Simulation summary

InGaN2 (space group P3m1) by TPSS → calculated bandgap 0.00 eV; vs measured: In0.5Ga0.5N (alloy, wurtzite, P63mc): band gap = 1.75 eV (film, 295 K, optical absorption)
Ta4NbV3C4 (space group Pm) by GGA-PBEsol → calculated bandgap 0.00 eV